First-principles data

crystal	symmetry	case	functional	remark	result	expt.
Rb2SnSb2	Ibam	-	BEEF-vdW	-	mean electron effective mass 1.36 m_e	-
LiFe2B2	#139	-	PBEsol+DMFT	-	largest lasting moment of a d shell in the paramagnet 0.842 μB; largest instantaneous moment of a d shell 1.909 μB; mass enhancement of the quasiparticles 2.175	-
HfCo5	Cmmm	-	r²SCAN	-	net magnetic moment 1.16 μB/atom	-
ordered In0.5Ga0.5N	#164	at the lattice parameters of InAlN2	HISS	-	mean electron effective mass 0.18 m_e	-
neptunium trichloride	#176	+0.5% [0001] uniaxial strain	GGA-PBEsol	-	volume 24.1 Å³/atom	unstrained NpCl3 (P63/m): volume 25.36 Å³/atom (diffraction)
FeCoAl4O8	#216	-	PBEsol+DMFT	not the ground state	largest lasting moment of a d shell in the paramagnet 3.839 μB; largest instantaneous moment of a d shell 3.860 μB	-
carbon diselenide	#136	applied [110]–[001] shear of +0.75%	HSE06+D3	-	mean distance to the nearest neighbour 1.686 Å; shortest distance from C to its first shell of neighbours 1.686 Å; longest distance from C to its first shell of neighbours 1.686 Å	-
ZrPt2Ga	#131	-	GGA-PBEsol	-	density of states within about 0.4 eV of the Fermi level 0.555 states/eV per atom; shear modulus (Hill average) 51.91 GPa; Young's modulus (Hill average) 142.7 GPa; elastic constant C11 235.7 GPa; elastic constant C12 190.5 GPa; elastic constant C13 121.7 GPa	-
Cd5Mg2Te7	#160	-	LDA	-	hole mass (harmonic mean over directions) 0.208 m_e	-
YCo2NiGa4	#166	-1% [0001] uniaxial strain	HISS	-	density of states within about 0.2 eV of the Fermi level 0.340 states/eV per atom	-
ordered Sn0.5Ge0.5Se	#123	-	SevenNet-l3i5 (machine-learned potential)	-	shear modulus (Hill average) 28.43 GPa; Young's modulus (Hill average) 72.47 GPa; elastic constant C11 89.01 GPa; elastic constant C12 56.58 GPa; elastic constant C13 14.35 GPa; elastic constant C33 133.1 GPa	-
quadruple perovskite SrCu3Sn4O12	-	-	MACE-MPA-0 (machine-learned potential)	-	formation energy -1.58 eV/atom	-
Ta3Ir3Ge2Si	#189	-	PET-OMat-S (machine-learned potential)	-	lowest optical phonon at the zone centre (negative if imaginary) 21.30 cm⁻¹	-
Ba2SiO2S2	#11	-	GW (G0W0@r2SCAN)	-	calculated smallest direct gap 5.161 eV	-
Ag4CuNiSn2	#6	-	PET-OMat-S (machine-learned potential)	-	lowest optical phonon at the zone centre (negative if imaginary) 38.77 cm⁻¹	-
PdSBr	#12	under biaxial strain of +1.5% in the (001) plane	TASK	-	calculated band gap 0.87 eV	-
Cu2InAlO4	#10	under biaxial strain of +0.5% in the (100) plane	r²SCAN	-	energy relative to the unstrained cell 0.345 meV/atom; mean in-plane stress, positive in tension 1.148 GPa	-
SrCuMnGe2	#119	-	HSE	-	formation energy -0.42 eV/atom	-
MnFe4Pt2Ni	#10	P2/m-ordered	GGA-PBEsol	doubtful: it relaxed to a cell whose proportions differ from the given one's by over 8%	formation energy -0.05 eV/atom	-
Cd2Zn4S5Se	#156	-	PET-OMat-S (machine-learned potential)	-	shear modulus (Hill average) 24.79 GPa; Young's modulus (Hill average) 65.28 GPa; elastic constant C11 90.57 GPa; elastic constant C12 43.24 GPa; elastic constant C13 37.57 GPa; elastic constant C33 117.3 GPa	-
Nb3Mo13	#38	under biaxial strain of -1.6% in the (001) plane	GGA-PBEsol	-	volume 15.4 Å³/atom	-
nitrogen	#71	at 1.5 GPa	rev-vdW-DF2	-	volume 16.7 Å³/atom	-
ordered SnTe0.25S1.75	#156	under biaxial strain of +3% in the (0001) plane	r2SCAN+D3(BJ)	without LO-TO splitting	highest zone-center phonon frequency 307 cm-1	-
Cr3B4	Immm	at 8 GPa	PET-OMat-S (machine-learned potential)	-	volume 7.8 Å³/atom	Cr3B4 (Immm) at ambient pressure: volume 8.20 Å³/atom (diffraction)
Nd2AlNO3	#107	-	GGA-PBEsol	-	formation energy -2.85 eV/atom	-
Cs2PtSb2	#63	-	TASK	-	mean electron effective mass 0.74 m_e	-
In3Ga5Se5S3	P3m1	at 2 GPa	r2SCAN+D3(BJ)	-	mean electron effective mass 0.15 m_e	-
Ba2CuOsO6	I4/m	-4.5% biaxial strain in the (001) plane, other dimensions held	HSE	doubtful: the run may have ended in a false, metastable or unconverged electronic or spin state	largest spin moment on one atom 1.355 μB	-
Rb2LiSbF6	#225	-	HSE	-	calculated smallest direct gap 5.737 eV	-
Pb3CdSe4	I4/mmm	-	HSE	-	volume 27.8 Å³/atom	-
K2CdSnCl6	#146	-	r²SCAN	-	elastic Debye temperature 179.2 K	-
Ir2CoAl4	P4/mmm	-	r2SCAN+rVV10	-	density of states within about 0.2 eV of the Fermi level 0.313 states/eV per atom; spin polarisation near the Fermi level 37.35 %; largest spin moment on one atom 0.908 μB	-